Simulation summary

According to WC, a 2D sheet of ZrSeTe (P3m1) (thickness of 3 layers) has a calculated band gap of 0.00 eV.
According to DFT (r2SCAN), a (10-10)-oriented wurtzite magnesium monoxide surface (P63mc) (11.4 Å thick layer) (remark: doubtful: it includes the strain energy of another functional's geometry) has a surface energy of 1.49 J/m2. Experimentally, MgO (Fm-3m) has a surface energy of 1.2 J/m² (single crystal, solid-vapour).
According to DFT-LDA, zirconium incorporated on the niobium sublattice (site 1 of 2) in Nb3Sb (P42/mmc) (-2.4% biaxial strain in the (001) plane, 1/24 doping) has a density of states within about 0.4 eV of the Fermi level of 0.605 states/eV per atom.
At the DFT (PBEsol) level, the (111) facet of In (indium metal) (Im-3m) (8.8 Å thick layer) (remark: doubtful: it includes the strain energy of another functional's geometry) shows a surface energy of 0.47 J/m2. In experiments on In (I4/mmm), the mean surface energy is 0.6 J/m².
According to PW91, rhombohedral graphite (carbon) (R-3m) has a calculated gap between filled and empty levels of 0.015 eV.
According to DFT (PBEsol), the (10-10) surface of LiTlGe (P63mc) (11.7 Å film) has a mean distance to the nearest neighbour of 2.726 Å, a distance between the film's outermost nuclei of 9.731 Å and a shortest distance between two atoms of 2.502 Å.
At the DFT (PBEsol) level, Si3CGe2 (Imm2) shows a lattice constant a of 3.599 Å, a lattice constant b of 10.94 Å, a lattice constant c of 5.166 Å, a density of 3.944 g/cm³, a mean distance to the nearest neighbour of 2.078 Å and a shortest distance between two atoms of 1.904 Å.
At the DFT (PBE) level, a (100)-oriented CdHgS2 surface (Pmn21) (4.2 Å thick layer) shows a surface energy of 0.18 J/m2.
According to PBE+D3(BJ), the (11-20) facet of CdSnP2 (cadmium tin diphosphide) (R3m) (4.2 Å thick layer) has an electron affinity of 4.09 eV. Experimentally, CdSnP2 (chalcopyrite, I-42d) has an electron affinity of 4.41 eV.
At the revPBE+D3(BJ) level, a neutral silver-on-sulfur antisite defect (site 2 of 3) in La3AgGeS7 (P63) (24-atom cell, chemical potentials of the pure elements) shows a defect formation energy of 4.38 eV.
According to PBE+D3(BJ), a sheet of HfTaSe4 (P2/m) (2 layers) has a cleavage energy of 0.55 J/m2.
According to DFT (PBEsol), InAlPAs (R3m) has an energy of formation of -0.32 eV/atom.
According to DFT (r2SCAN), a (10-10)-oriented TaMoN2 surface (P-3m1) (7.4 Å thick layer) has a work function of 4.40 eV.
According to SevenNet-l3i5 (machine-learned potential), the (101) surface of Bi2O2Te (I4/mmm) (3.8 Å film) has a surface energy of 0.31 J/m2.
According to PET-OMat-S (machine-learned potential), Fe3NiSb7As (Pm) has a bulk modulus of 88 GPa.
At the PBE+rVV10L level, the (101) surface of CoNiSi4 (P4/mmm) (6.2 Å film) (remark: doubtful) shows a density of states within about 0.2 eV of the Fermi level of 0.222 states/eV per atom.
According to MACE-MPA-0 (machine-learned potential), Ti4Pt4SiGe3 (P-43m) has a volume of 17.8 Å³/atom.
At the DFT (PBE) level, FeCoNi (I4mm) shows a density of states within about 0.4 eV of the Fermi level of 1.041 states/eV per atom, a spin polarisation near the Fermi level of -58.95 % and a largest spin moment on one atom of 2.613 μB.
At the PET-MAD-S 1.6 (machine-learned potential) level, Bi3Se4 (R-3m) (remark: doubtful: it includes the strain energy of another functional's geometry) shows an energy of formation of -0.33 eV/atom. When it is measured, the formation enthalpy is -204.5 kJ/mol (powder, 298 K, EMF of concentration cells).
At the DFT (PBEsol) level, Al5InP3As3 (Pm) shows a hole mass (harmonic mean over directions) of 0.267 m_e and an energy of mixing from In2PAs and Al2PAs in the Pm structure of 11.08 meV/atom.
At the DFT (PBE) level, the (100) surface of FeNiB2 (Pmn21) (4.6 Å film) (remark: doubtful) shows a work function of 5.18 eV.
According to DFT (PBE), AuIn4 (Ccce) has a volume of 25.9 Å³/atom.
According to DFT (PBEsol), MoPt2 (Immm) has an energy of formation of -0.40 eV/atom.
At the DFT (PBE) level, Cu2ZnSnSe4 (copper zinc tin selenide) (I-42m) shows a calculated widest gap near the Fermi level of 0.453 eV and a calculated gap between filled and empty levels of 0.000 eV. In the lab, Cu2ZnSnSe4 (tetragonal, I-4) shows a band gap of 1.0 eV.